r2SCAN+D4 predicts that rock-salt HfN has a vL of 6.06 km s⁻¹, a transverse elastic wave velocity of 3.47 km s⁻¹ and a θD of 503 K. In the lab, it shows a Debye temperature of 291 K (NaCl type, 298 K, diffraction, X-ray Debye-Waller factors). r2SCAN+D3 gives CeNi2Al3 (No. 191) a vL of 6.19 km s⁻¹, a transverse elastic wave velocity of 3.71 km s⁻¹ and a θD of 486 K. RPBE predicts that LaV2Al20 (No. 227) has a vL of 7.04 km s⁻¹, a transverse elastic wave velocity of 4.19 km s⁻¹ and a θD of 534 K. Measurements on LaV2Al20 (Fd-3m) find a Debye temperature of 525 K (CeCr2Al20-type cubic, ceramic, calorimetric, heat capacity). revPBE+D3 gives LuCoC2 (No. 38) a vL of 5.87 km s⁻¹, a transverse elastic wave velocity of 3.39 km s⁻¹ and a θD of 497 K. In experiments on LuCoC2 (Amm2), the Debye temperature is 444 K (orthorhombic CeNiC2-type, calorimetric, low temperature specific heat). r2SCAN+rVV10 predicts that Mo2BC (No. 63) has a vL of 8.35 km s⁻¹, a transverse elastic wave velocity of 4.79 km s⁻¹ and a θD of 727 K. In the lab, it shows a Debye temperature of 529 K (orthorhombic, calorimetric, counted per Mo atom only). SCAN predicts that Pd (No. 225) has a vL of 4.79 km s⁻¹, a transverse elastic wave velocity of 2.26 km s⁻¹ and a θD of 306 K. Measurements on it find a longitudinal speed of sound of 4540 m/s (fcc, 293 K), a transverse speed of sound of 2.005 km/s (cubic, 0 K) and a Debye temperature of 275 K (from elastic constants, elastic constants extrapolated to 0 K). MS2 gives pyrite-type NiSe2 a vL of 4.82 km s⁻¹, a transverse elastic wave velocity of 2.95 km s⁻¹ and a θD of 370 K. Measurements on NiSe2 (Pa-3) find a Debye temperature of 297 K (calorimetric, low-temperature limit). r²SCAN predicts that hexagonal close-packed Ru has a vL of 7.05 km s⁻¹, a transverse elastic wave velocity of 4.10 km s⁻¹ and a θD of 568 K. Experimentally, it has a longitudinal speed of sound of 6530 m/s, or 6.53 km/s, a transverse speed of sound of 3.93 km/s (single crystal, 295 K) and a Debye temperature of 600 K (hexagonal). optB86b-vdW predicts that pyrite-type PtSb2 has a vL of 4.23 km s⁻¹, a transverse elastic wave velocity of 2.35 km s⁻¹ and a θD of 272 K. Measurements on it find a Debye temperature of 325 K (single crystal, 300 K, calorimetric, approximate, heat capacity). r2SCAN+D4 predicts that rutile CrO2 has a vL of 9.25 km s⁻¹, a transverse elastic wave velocity of 5.00 km s⁻¹ and a θD of 773 K. AM05 predicts that Cr2AlC MAX phase (P63/mmc) has a vL of 8.54 km s⁻¹, a transverse elastic wave velocity of 5.18 km s⁻¹ and a θD of 772 K. Experiment gives it a longitudinal speed of sound of 8000 m/s (approximate, from two later studies), a transverse speed of sound of 4.45 km/s (polycrystal, ultrasonic speeds of sound) and a Debye temperature of 648 K (211 MAX phase, calorimetric). GGA-PBEsol predicts that rock-salt TiN (Fm-3m) has a vL of 10.2 km s⁻¹, a transverse elastic wave velocity of 6.05 km s⁻¹ and a θD of 945 K. Experiment gives it a longitudinal speed of sound of 9.4 km/s (Brillouin scattering), a transverse speed of sound of 5.72 km/s (Brillouin scattering) and a Debye temperature of 636 K (rock-salt (B1)).